{"compound": "Cu4Fe3", "space_group": "R3", "system": "under biaxial strain of +3% in the (10-10) plane", "method": "HSE12", "remark": "doubtful: the cells may be in different spin or electronic states, so their differences needn't come from the stated change", "net magnetization [μB/atom]": 1.4}
{"compound": "MoNb4", "space_group": "R-3m", "method": "DFT-PBEsol", "lowest optical-branch frequency at the BZ center (negative for an imaginary mode) [cm⁻¹]": 165.5}
{"compound": "RhK2CsO2", "space_group": "I4/mmm", "system": "under biaxial strain of +2% in the (001) plane", "method": "vdW-DF-cx", "net magnetization [μB/atom]": 0.3}
{"compound": "C40 MoSi2", "method": "DFT-r2SCAN", "atomic volume [Å³ per atom]": 13, "observed": "MoSi2 (I4/mmm): volume = 13.42 Å³/atom (diffraction)"}
{"compound": "AlSc3In2N6", "space_group": "Pm", "method": "DFT-PBEsol", "lowest optical-branch frequency at the BZ center (negative for an imaginary mode) [cm⁻¹]": 124.3, "average high-frequency dielectric constant": 8.956, "orientationally averaged refractive index in the long-wavelength limit": 2.993}
{"compound": "ZnCu2O4", "space_group": "I41/a", "method": "DFT-PBEsol", "formation energy from the elements [eV atom⁻¹]": -0.7}
{"compound": "CTe2", "space_group": "Cmce", "method": "r2SCAN+D3(BJ)", "lowest optical-branch frequency at the BZ center (negative for an imaginary mode) [cm⁻¹]": 28.07}
{"compound": "Au2PSe", "space_group": "R-3m", "method": "DFT-HSE06", "atomic volume [Å³ per atom]": 19}
{"compound": "thortveitite-type Mg2As2O7", "space_group": "C2/m", "system": "+2% [010] uniaxial strain, lateral dimensions fixed", "method": "DFT-r2SCAN", "theoretical electronic band gap [eV]": 4.0}
{"compound": "SnTl3Ag2Zr2", "space_group": "Fmmm", "method": "DFT-HSE06", "N(E) within ~0.2 eV of EF [states/eV per atom]": 0.362}
{"compound": "HfOS", "space_group": "P213", "system": "+3% [001] uniaxial strain, lateral dimensions fixed", "method": "DFT-PBEsol", "remark": "without LO-TO splitting", "highest Γ-point phonon frequency [cm⁻¹]": 578}
{"compound": "CuBS2", "space_group": "P21", "system": "+1.5% uniaxial strain along [001]", "method": "DFT-r2SCAN", "remark": "doubtful", "hole eff. mass (directional harmonic avg.) [m_e]": 1.624}
{"compound": "Ti5AgCo4", "space_group": "P4/mmm", "method": "EAM (force field)", "remark": "doubtful: it relaxed to a cell whose proportions differ from the given one's by over 8%", "G_Hill [GPa]": 39.73, "Young's modulus (Voigt–Reuss–Hill average) [GPa]": 108.1, "elastic stiffness constant C11 [GPa]": 174.6, "elastic stiffness constant C12 [GPa]": 84.91, "elastic stiffness constant C13 [GPa]": 124.2, "elastic stiffness constant C33 [GPa]": 145.0}
{"compound": "Ga2Cd3Sr", "space_group": "P6/mmm", "method": "rMS-RPBEl", "theoretical electronic band gap [eV]": 0.0}
{"compound": "SnBi5S5", "space_group": "C2/m", "method": "DFT-PBEsol", "formation energy from the elements [eV atom⁻¹]": -0.2}
{"compound": "VN", "space_group": "I4/mmm", "method": "DFT-PBEsol", "remark": "doubtful: the cell isn't fully relaxed", "atomic volume [Å³ per atom]": 8, "observed": "VN (Fm-3m): volume = 8.79 Å³/atom (diffraction)"}
{"compound": "ordered Zn0.5Cd0.5Se2", "space_group": "P21/c", "method": "SCAN+rVV10", "formation energy from the elements [eV atom⁻¹]": -0.4}
{"compound": "MnP-type PdSi", "space_group": "Pnma", "method": "PET-OMat-S (machine-learned potential)", "atomic volume [Å³ per atom]": 15, "observed": "volume = 14.51 Å³/atom (diffraction)"}
{"compound": "PbSr3O4", "space_group": "Pm-3m", "method": "AM05+U", "me* [m_e]": 0.32}
{"compound": "ZnHg2BeTe4", "space_group": "P-4m2", "method": "PET-MAD-S 1.6+D3(BJ) (machine-learned potential)", "remark": "without LO-TO splitting", "highest Γ-point phonon frequency [cm⁻¹]": 426}
{"compound": "N-Nb2O5", "method": "DFT-HSE06", "minimum first-shell coordination distance d_min of O [Å]": 1.736}
{"compound": "BiAuNi2", "space_group": "F-43m", "method": "DFT-PBEsol", "formation energy from the elements [eV atom⁻¹]": 0.3}
{"compound": "PbNbO3", "space_group": "Pm-3m", "system": "on the lattice of PbTiO3", "method": "r2SCAN+rVV10", "theoretical electronic band gap [eV]": 0.0}
{"compound": "AuSbO2", "space_group": "P63/mmc", "method": "DFT-r2SCAN", "theoretical electronic band gap [eV]": 0.0}